Simulation summary

Cs2IrCl2Br4 [I4/mmm]
functional: BLYP
remark: doubtful: the smearing may have much effect on the result
magnetic moment: 0.08 μB/atom

Ta₂NbAl₅ [I4/mmm]
functional: PBEsol
V/N: 16.1 Å³ per atom

CdMgSe2 [Pmmn], on the lattice of PbMgSe2
functional: r2SCAN+rVV10
mean nearest-neighbor separation: 2.592 Å
Cd-site bond length averaged over the 5 nearest neighbours: 3.034 Å

PbGe₃C₂ [P3m1]
functional: PET-OMat-S (machine-learned potential)
lowest ω_opt(Γ) (< 0 if imaginary): 60.01 cm-1

CrMoN2 [Cm], on the lattice of CrNbN2
functional: HSE06
maximum atom-resolved spin moment: 3.072 μB

rhombohedral Lu₆MoO₁₂
functional: PBEsol
remark: doubtful
directional harmonic mean hole mass ⟨1/m_h*⟩⁻¹: 2.006 m0

In₅N₂As₂Sb [R3m]
functional: PET-OMAD-S (machine-learned potential)
V/N: 23.7 Å³ per atom

Ca₂ZnGe [Fm3̄m]
functional: r2SCAN
remark: without LO-TO splitting
highest phonon wavenumber at q = 0 (without LO–TO splitting): 196 cm-1

CS₂ (carbon bisulfide) [P4₂/mnm], ε_biax = +2.25% in the (001) plane
functional: HSE06+BSE
binding energy E_b of the lowest-energy direct exciton: 2.850 eV
photon energy of the first optically allowed exciton resonance: 3.340 eV

UIr₃ [Pm3̄m]
functional: LDA
V/N: 15.8 Å³ per atom
observed: volume 16.45 Å³/atom (diffraction)

NiN4H6O4 [C2/m], at 4 GPa
functional: rev-vdW-DF2
optical transition energy (median): 5.038 eV

KIn₃I₄ [Cmmm]
functional: PBEsol
theoretical density: 4.565 g/cm3
mean nearest-neighbor separation: 3.425 Å
lattice parameter a: 9.720 Å
unit cell dimension b: 13.74 Å
unit-cell edge length c: 4.854 Å
In-site bond length averaged over the 6 nearest neighbours: 3.428 Å

CSe2 [Cmce], at 3 GPa
functional: DD-RSH-CAM
calculated band gap E_g: 2.60 eV

Ag₃PS₄ (silver orthothiophosphate) [Pmn2₁]
functional: mTASK
calculated band gap E_g: 2.56 eV
observed: band gap 2.43 eV (powder, diffuse reflectance)

Pd2CuIn [P4/mmm]
functional: MGGAC
calculated band gap E_g: 0.00 eV

Ge₅Si₄C [Imm2]
functional: MACE-MPA-0 (machine-learned potential)
elastic-constant Debye temperature T_D: 380.4 K

Pb₅GeSn₄ [R3m]
functional: PET-MAD-S 1.6 (machine-learned potential)
lowest ω_opt(Γ) (< 0 if imaginary): 18.04 cm-1

Y₄PdNi₂Zn [R3̄m]
functional: HISS+SOC
calculated band gap E_g: 0.00 eV

Tl₄Ga₄Se₇Te [P3m1]
functional: HSE06+D3(BJ)
calculated minimum direct band gap: 0.286 eV

SrHfGe₂O₆ [F4̄3m]
functional: PBE0
calculated minimum direct band gap: 4.517 eV

PbZrO₃ (lead(II) zirconate) [Amm2], +0.75% uniaxial deformation along [001]
functional: r2SCAN
directional harmonic mean hole mass ⟨1/m_h*⟩⁻¹: 0.617 m0
E(ε) − E(0): 0.359 meV per atom
tension-positive uniaxial stress: 1.038 GPa

Ca₈BiAsTe₄Br₂ [C222]
functional: PET-OMat-S (machine-learned potential)
V/N: 31.6 Å³ per atom

Sn₃Ge₄Si₃ [Imm2]
functional: HSE06
calculated band gap E_g: 0.73 eV

KBaAs [P6̄2m]
functional: SevenNet-0 (machine-learned potential)
enthalpy of formation: -0.76 eV/atom